{"compound": "Co3Sn2S2", "space_group": "R-3m", "system": "transition: Curie", "method": "r2SCAN linear response", "mean-field Curie temperature by linear response [K]": 126, "Curie-Weiss temperature by linear response [K]": 126, "magnon bandwidth by linear response [meV]": 299}
{"compound": "Fe4MnSi2V", "space_group": "R-3m", "system": "transition: Curie", "method": "r2SCAN linear response", "mean-field Curie temperature by linear response [K]": 622, "Curie-Weiss temperature by linear response [K]": 586, "magnon bandwidth by linear response [meV]": 324, "spin-wave stiffness by linear response [meV Å²]": 416}
{"compound": "VCo2Pd", "space_group": "R-3m", "system": "transition: Curie", "method": "r2SCAN linear response", "mean-field Curie temperature by linear response [K]": 1275, "Curie-Weiss temperature by linear response [K]": -1677, "magnon bandwidth by linear response [meV]": 598, "spin-wave stiffness by linear response [meV Å²]": 1978}
{"compound": "Heusler MnNi2Sn", "system": "transition: Curie", "method": "r2SCAN linear response", "mean-field Curie temperature by linear response [K]": 540, "Curie-Weiss temperature by linear response [K]": 540, "magnon bandwidth by linear response [meV]": 92, "expt.": "Curie-Weiss temperature = 356 K (for Mn)"}
{"compound": "Heusler Co2MnSn", "system": "transition: Curie", "method": "r2SCAN linear response", "mean-field Curie temperature by linear response [K]": 1174, "Curie-Weiss temperature by linear response [K]": 1002, "magnon bandwidth by linear response [meV]": 588, "expt.": "Curie-Weiss temperature = 856 K (L2_1 Heusler, magnetic measurements)"}